| compound | space group | lab value | functional | V/N [Å³ per atom] |
|---|---|---|---|---|
| W₂CSi | P6̄m2 | - | DFT (PBEsol) | 12 |
| Sn4GeC3 | P-43m | - | DFT (PBEsol) | 19 |
| SiGe3C4 | P-43m | - | GFN1-xTB (tight binding) | 12 |
| rock-salt CsF | - | volume 27.11 Å³/atom (diffraction) | PET-MAD-S 1.6 (machine-learned potential) | 27 |
| ordered Zn₀.₂₅Cd₀.₇₅Te₀.₂₅Se₀.₇₅ | R3m | - | Stillinger-Weber (force field) | 28 |
| HfSnO₄ | Pmma | - | MACE-MPA-0 (machine-learned potential) | 21 |
| In₃NAs₂ | I4̄m2 | - | PET-MAD-S 1.6 (machine-learned potential) | 23 |
| MnFe₆ | C2/m | - | DFT (PBE) | 11 |
| In4GaSb5 | Imm2 | - | MACE-MPA-0+D3(BJ) (machine-learned potential) | 33 |
| CoPtNi2Si4 | Pm | - | r2SCAN meta-GGA | 13 |
| CSiO₄ | C222₁ | - | DFT (PBE) | 11 |
| AlBP₂ | P3m1 | - | DFT (PBEsol) | 16 |